DFT results

Cs₂LiYCl₆ (P4/mmm, no. 123), P4/mmm atomic arrangement with 33% mixed pairs by HSE06 => calculated band gap 3.74 eV; vs lab value: Cs2LiYCl6 (Fm-3m): band gap 7.5 eV (estimate from optical spectroscopy)
YAlPAs (Pmm2) by PBEsol (remark: without LO-TO splitting) => highest zone-center phonon frequency 354 cm-1
PbSi₅C₂Ge₄ (Pm, no. 6) by PBEsol => volume 18.0 Å³/atom
pyrochlore Tm₂V₂O₇ by PBE+U => volume 11.5 Å³/atom
Cu2ScAlO4 (P2/m) by PBE (remark: doubtful) => hole mass (harmonic mean over directions) 1.348 m_e
BiSbTe₃, ultrathin sheet, -0.75% in-plane uniaxial strain perpendicular to the shortest lattice vector by PBEsol => lattice constant a 4.285 Å, lattice constant b 7.382 Å, mean distance to the nearest neighbour 3.015 Å, height between the outermost atoms 7.483 Å, shortest distance from Te to its first shell of neighbours 2.950 Å, longest distance from Te to its first shell of neighbours 3.199 Å
Ga₂S₂Te (I4₁md, no. 109) by LDA => volume 24.3 Å³/atom
Na₂Be₃S₄ (P-6m2, no. 187), (0001) in-plane biaxial strain of +2.4%, no out-of-plane cell relaxation by PBE => calculated smallest direct gap 2.518 eV
NaAlSi₂N₄ (I-4, no. 82) by PET-OMAD-S+D3(BJ) (machine-learned potential) => formation energy -1.17 eV/atom
In2GaAl2N5 (R3m), +2.4% biaxial strain in the (0001) plane by mBJ => calculated band gap 1.73 eV
orthorhombic PtSi (Pnma), -4.5% biaxial strain in the (001) plane by PBEsol => volume 14.3 Å³/atom; vs lab value: unstrained PtSi (Pnma): volume 14.95 Å³/atom (diffraction)
orthorhombic CaCl2 (Pnnm) by PBEsol => lattice constant a 6.188 Å, lattice constant b 6.417 Å, lattice constant c 4.127 Å, density 2.249 g/cm³, mean distance to the nearest neighbour 2.719 Å; vs lab value: a = 6.261, b = 6.429, c = 4.167 Å (298 K, X-ray powder diffraction, on the paper's own axes), density 2.15 g/cm³ (hydrophilite)
PbSe, sheet, -1% uniaxial strain in its plane, at right angles to a shortest lattice vector by rVV10 => electron affinity 3.47 eV
WMoCo₆ (P-6m2, no. 187) by MS2 (remark: doubtful: it includes the strain energy of another functional's geometry) => formation energy -0.05 eV/atom
In₈SeSTe₆ (Cmm2, no. 35), +3% [010] uniaxial strain, lateral dimensions fixed by PBE => mean distance to the nearest neighbour 2.933 Å, shortest distance from Te to its first shell of neighbours 2.855 Å, longest distance from Te to its first shell of neighbours 2.863 Å
YSc₂N₃ (I4/mmm, no. 139), +0.8% equibiaxial strain in (001) by r2SCAN => strain normal to the (001) plane -0.395 %